[HSE06] KSnAs (P63mc), (10-10) surface, 3.6 Å film: computed minimum vertical band gap = 1.340 eV
[PW91] rocksalt CsCl (Fm-3m): computed minimum vertical band gap = 5.134 eV; vs experiment: CsCl (CsCl type, Pm-3m): band gap = 8.3 eV (mostly low-temperature values)
[HSE06] ScGe2SbS5 (P3m1), atomically thin sheet, 1 layer thick: computed minimum vertical band gap = 1.229 eV
[HSE06@PBE] (110) SnSSe surface (Imma), 10.6 Å thin film: computed minimum vertical band gap = 1.364 eV
[LDA] WMoS4 (Cm), atomically thin sheet, layer count 2: computed minimum vertical band gap = 1.658 eV; vs experiment: bulk WMoS4 (alloy, P63/mmc): smallest direct gap = 1.92 eV (80 K, reflectance)
[PBE0@PBE] (0001) InGaO3 surface (R-3), 19.1 Å thin film: computed minimum vertical band gap = 3.734 eV; vs experiment: bulk InGaO3 (β-Ga2O3 type, C2/m): band gap = 3.3 eV (approximate)
[HSE06@PBE] BN (Fmm2): computed minimum vertical band gap = 5.911 eV; vs experiment: BN (hexagonal (h-BN), P63/mmc): smallest direct gap = 6.45 eV (film, doped, 300 K, photocurrent excitation spectroscopy)
[PW91] CdI2-type MgI2 (P-3m1), sheet, 3 layers: computed minimum vertical band gap = 3.891 eV
[PBEsol] CsRbH2 (R-3m): computed minimum vertical band gap = 2.270 eV
[HSE06@PBE] WMoS2Se2 (Pm), sheet, 1 layer: computed minimum vertical band gap = 2.133 eV; vs experiment: WMoS2Se2 (alloy, P63/mmc): optical gap = 1.74 eV (nanostructure, UV-Vis absorbance)
[HSEsol] PbTe, slab model of the (010) surface, ca. 8 Å thick, outermost tellurium exchanged for selenium: computed minimum vertical band gap = 0.913 eV
[HSE06@PBE] wurtzite AlP (P63mc), (10-10) surface, 13.4 Å film: computed minimum vertical band gap = 2.700 eV; vs experiment: bulk AlP (zincblende, F-43m): smallest direct gap = 3.63 eV (4 K, optical)
[HSE06@PBE] (001) Li4PH surface (I4_1/a), 9.0 Å thin film: computed minimum vertical band gap = 2.367 eV
[PBE0@PBE] (100) CsCNS surface (Pnma), 7.9 Å thin film: computed minimum vertical band gap = 5.820 eV
[HSE06@PBE] InGaSSe (P3m1), atomically thin sheet, layer count 2: computed minimum vertical band gap = 2.095 eV
[PBEsol] Rb4PdPtC4 (C2/m), (010) surface, 5.3 Å film: computed minimum vertical band gap = 0.826 eV